Calculated properties

Calculations on a neutral chlorine vacancy in Cl2INa [#166] (cell size N_atoms = 28) with DFT-r2SCAN yield an average outward relaxation of the first-neighbor shell around the defect of -0.530 angstrom and a displacement d_max of the most displaced host atom of 1.877 angstrom.
Calculations on a neutral P vacancy (site 5 of 5) in In6P5Sb [P3m1] (36-atom cell, from the pure elements) with SCAN+rVV10 (remark: doubtful: it includes the strain energy of another functional's geometry) yield a formation energy of 1.83 eV.
With SevenNet-l3i5 (machine-learned potential), we obtain for Ru3Pt2Ni intermetallic [#156] a lowest zone-center optical phonon frequency (negative if imaginary) of 45.72 cm⁻¹.
With DFT-HSE06, we obtain for Ba3BrInSe4 [#69] a calculated maximum bandgap in the neighbourhood of the Fermi energy of 3.188 eV and a calculated HOMO-LUMO gap of 3.188 eV.
With DFT-PBEsol, we obtain for a molybdenum-for-silicon substitution in orthorhombic beryllium silicon nitride [#33] (substituted fraction x = 1/8) a total spin magnetic moment of the cell of 2 Bohr magnetons.
Calculations on a tin-for-indium substitution (6-fold site) in Ni2AgIn intermetallic [#164] (substituted fraction x = 1/9) with N12 (remark: doubtful: it includes the strain energy of another functional's geometry) yield a substitution energy E_sub of -0.69 eV.
Calculations on BIn2P3(100) surface [#119] (thickness t = 7.5 Å) with sX-LDA yield a conduction band minimum below the vacuum level of 4.65 eV.
With DFT-r2SCAN, we obtain for the barium vanadium oxide Ba2VO4 [#139] a formation energy of -3.00 eV/atom.
With DFT (LDA), we obtain for the (001) facet of iron aluminum silicide Fe6AlSi5 [#71] (thickness t = 17.5 Å) (remark: doubtful: it includes the strain energy of another functional's geometry) a surface energy of 2.66 J/m².
With r²SCAN+SOC, we obtain for a neutral carbon vacancy in C2GeInSc4 [#187] (relative to the pure elements, supercell of 32 atoms) (remark: doubtful: it includes the strain energy of another functional's geometry) a formation energy of 1.73 eV.
With SG4, we obtain for a neutral boron-on-nickel antisite defect in hafnium rhodium nickel boride Hf3Rh3Ni2B [#189] (cell size N_atoms = 27) a DOS near EF (about ±0.4 eV) of 0.417 states/eV per atom.
With MACE-MPA-0 (machine-learned potential), we obtain for the strontium calcium mercury arsenide SrCaHgAs2 [#36] a lowest zone-center optical phonon frequency (negative if imaginary) of 43.89 cm⁻¹.
Calculations on indium(II) sulfide (InS) [#58] with WC yield a calculated maximum bandgap in the neighbourhood of the Fermi energy of 1.328 eV and a calculated HOMO-LUMO gap of 1.328 eV. Experiment gives InS (Pnnm) a band gap of 1.9 eV (single crystal, 300 K, optical measurements).
With DFT-PBEsol, we obtain for Lu2Mg3N3O3Sc [#12] a reciprocal of the direction-averaged inverse hole effective mass of 0.246 mₑ, a G_VRH of 132.7 GPa, a Hill-averaged Young's modulus of 316.5 GPa, a highest Gamma-point phonon wavenumber of the calculated cell of 623.0 cm⁻¹, a formation energy referenced to the P4/mmm phases of MgScNO and MgLuNO of 7.082 meV/atom and a Poisson's ratio (Hill) of 0.193.
With DFT (LDA), we obtain for a neutral As-on-Ga antisite (site 4 of 4) in InGa4NAs4 [Cm] (30-atom cell, from the pure elements) (remark: doubtful: it includes the strain energy of another functional's geometry) a formation energy of 2.36 eV.
Calculations on a neutral Ag-on-La antisite in La2Ni3AgSi4 [P-4m2] (30-atom cell) with DFT (LDA) yield a DOS near EF (about ±0.4 eV) of 0.521 states/eV per atom.
Calculations on an yttrium-for-titanium substitution in MoSi2-type PdTi2 [#139] (substituted fraction x = 1/18) with DFT-PBEsol yield a substitution energy E_sub of 0.97 eV.
With DFT-PBEsol, we obtain for AlAsB3PSb2 [#6] a DOS near EF (about ±0.4 eV) of 0.092 states/eV per atom.
Calculations on the (11-20) surface of V4AuAsN2 [P-6m2] (7.5 Å film) with DFT-r2SCAN yield a work function Φ of 4.40 eV.
Calculations on CSiV3(001) surface [#62] (thickness t = 16.7 Å) with DFT-r2SCAN yield a surface energy of 2.86 J/m².
Calculations on a neutral praseodymium vacancy in Ba2O6PrSb [#148] (cell size N_atoms = 40) with DFT-PBEsol yield an average outward relaxation of the first-neighbor shell around the defect of 0.048 angstrom and a displacement d_max of the most displaced host atom of 0.282 angstrom.
Calculations on the (11-20) facet of lithium ruthenium oxide LiRuO3 [#161] (thickness t = 5.0 Å) with DFT-PBEsol yield a surface energy of 1.21 J/m².
With DFT-r2SCAN, we obtain for MnCd6 [Cmcm] a net spin moment of 0.55 μ_B/atom.
With DFT-r2SCAN, we obtain for a zirconium-for-indium substitution in D019 InTi3 (with 25% zirconium) a length of lattice vector a of 5.944 angstrom, a length of lattice vector c of 4.774 angstrom, an average distance from the impurity site to the 12 nearest atoms of 2.962 angstrom and a ΔV/V (per-atom volumes) of 1.555 %.
Calculations on the (100) facet of Ir4Co5 intermetallic [#139] (thickness t = 7.7 Å) with DFT-r2SCAN yield a work function Φ of 4.63 eV.
With DFT-PBEsol, we obtain for Cu3Ti-type Cu3Sn(001) surface (thickness t = 4.8 Å) a calculated Eg of 0.00 eV. When bulk Cu3Sn (Cmcm) is measured, the band gap is 0 eV (metallic, no gap).
Calculations on Sc4HfRu intermetallic [#123] with MS-B86bl yield a DOS near EF (about ±0.2 eV) of 0.928 states/eV per atom.
Calculations on CaCu2GeS4(100) surface [#121] (thickness t = 11.6 Å) with DFT-HSE06 yield a calculated lowest direct bandgap of 2.393 eV.
Calculations on the (110) surface of K4AgCl5 [I4] (13.5 Å film) with sX-LDA yield an ionization potential (IP) of 6.01 eV.
With DFT-PBEsol, we obtain for WRhPt3Ni intermetallic [#63] a Debye temperature derived from elastic moduli of 325.3 K.
With PET-OMat-S (machine-learned potential), we obtain for Nb6Co2BiSb [Pm] a transverse wave speed cT in a polycrystalline solid of 2.380 km s⁻¹ and a Debye temperature derived from elastic moduli of 300.8 K.
With r²SCAN+SOC, we obtain for the (100) surface of β-MoB [Cmcm] (9.4 Å film) (remark: doubtful: it includes the strain energy of another functional's geometry) a surface energy of 3.86 J/m².